First-principles data

MACE-MPA-0 (machine-learned potential) run on AsB12P (space group #160), neutral As on the P site, 56-atom cell, from the pure elements finished: defect formation energy = 0.6 eV
PBEsol run on CuO (space group #131) finished: lattice constant a = 2.891 Å, lattice constant c = 5.103 Å
PBE run on fcc Co (110) surface, 13.7 Å film finished: density of states at the Fermi level = 1.166 states/eV per atom, spin polarisation near the Fermi level = -72.73 %, largest spin moment on one atom = 1.928 μB
PBEsol run on CuAu-ordered AlGaN2, neutral N vacancy, 32-atom cell finished: theoretical widest gap near the Fermi level = 2.336 eV, theoretical gap between filled and empty levels = 0.000 eV
PBEsol run on HfO4Zr (110) surface (space group #88), 5.4 Å film finished: electron affinity = 2.4 eV
r2SCAN run on gamma-AlTi (space group #123), substitutional Zr on the Ti site, 12.5% Zr finished: density of states within about 0.4 eV of the Fermi level = 0.782 states/eV per atom
r2SCAN run on FeB-type LaSi (space group Pnma) finished: energy of formation = -0.8 eV per atom [experiment: formation enthalpy -130 kJ/mol (298 K)]
r2SCAN run on Si4CGe3 (space group Cm), neutral Si vacancy (site 1 of 4), 32-atom cell, from the pure elements finished: defect formation energy = 1.9 eV
PBEsol run on RuCoAl2 (space group R-3m) finished: density of states within about 0.4 eV of the Fermi level = 0.671 states/eV per atom
PBEsol run on NiPtSi2 (100) surface (space group #31), 3.5 Å film finished: work function = 4.7 eV
MACE-MPA-0 (machine-learned potential) run on zinc-blende AlP (space group #216) finished: volume = 21 Å³ per atom
PBEsol run on Bi2ClGdO4 (space group #123) finished: largest spin moment on one atom = 6.775 μB
HSE06@PBE run on Br2Cl3K5 (100) surface (space group #12), 13.3 Å film finished: theoretical smallest direct gap = 5.122 eV
PBEsol run on RhO2 (space group P42/mnm), Cl substituting for O, 1 in 16 finished: density of states within about 0.4 eV of the Fermi level = 0.633 states/eV per atom
PBEsol run on rhombohedral LaAlO3 (space group R-3c), Cd substituting for Al, 1 in 8 finished: theoretical widest gap near the Fermi level = 4.040 eV, theoretical gap between filled and empty levels = 0.000 eV [experiment: undoped LaAlO3 (perovskite, R-3c): band gap 5.6 eV]
PBEsol+D3(BJ) run on GeO4PbSr (space group #19) finished: theoretical widest gap near the Fermi level = 3.462 eV, theoretical gap between filled and empty levels = 3.462 eV
r2SCAN run on AlGaP2 (space group #156), substitutional Hg on the Al site, 1 in 9 (remark: doubtful: it includes the strain energy of another functional's geometry) finished: substitution energy = 2.8 eV
SevenNet-l3i5 (machine-learned potential) run on GeO8Sn3 (space group #25), neutral O vacancy (site 8 of 8), 24-atom cell, from the pure elements finished: defect formation energy = 3.9 eV
PBE run on GeMoSi (110) surface (space group #107), 4.6 Å film finished: theoretical band gap = 0.0 eV
r2SCAN+D4 run on H6MgSr2 (10-10) surface (space group #164), 18.7 Å film finished: electron affinity = 0.8 eV
MACE-MPA-0 (machine-learned potential) run on Ag2PbSiS4 (space group Aem2) finished: volume = 25 Å³ per atom
BLYP+D3(BJ) run on GaInSe2 (space group #160), sheet, 4 layers (remark: doubtful) finished: ionization potential = 5.2 eV
PW91 run on B2 AlNi (110) surface, 6.1 Å film finished: work function = 4.7 eV [experiment: work function 4.81 eV (CsCl structure (B2), (110) face, photoemission low-energy cutoff)]
PBEsol run on CdGaPt (space group #216) finished: density = 10.78 g/cm³, mean distance to the nearest neighbour = 2.662 Å, mean distance from Cd to its 4 nearest neighbours = 2.662 Å, mean distance from Ga to its 4 nearest neighbours = 2.662 Å